Computed values

[PBEsol] La₂PbZrO₆ in R32: theoretical minimum direct band gap = 1.770 eV
[PBEsol] In₂AlAs₃ in P3m1, -3% uniaxial strain along [1-100], other dimensions held: theoretical minimum direct band gap = 0.204 eV
[HSE06@PBE] Tl₂LiInCl₆ in P3̄m1, -2% uniaxial strain along [0001]: theoretical minimum direct band gap = 4.854 eV
[HSE06@PBE] silver tellurite in C2/m, -1% uniaxial strain along [100]: theoretical minimum direct band gap = 2.475 eV
[PBE] cubic K2TeCl6 in Fm-3m, at 4 GPa: theoretical minimum direct band gap = 2.582 eV
[PBE+D3(BJ)] W2S3Se in P3m1, at 4.5 GPa: theoretical minimum direct band gap = 1.581 eV
[PW91] Cu₂PbO₂ in C2/c: theoretical minimum direct band gap = 0.830 eV; vs observed: band gap = 1.7 eV (powder, optical measurement)
[PBEsol] antimony trisulfide, two-dimensional crystal: theoretical minimum direct band gap = 0.954 eV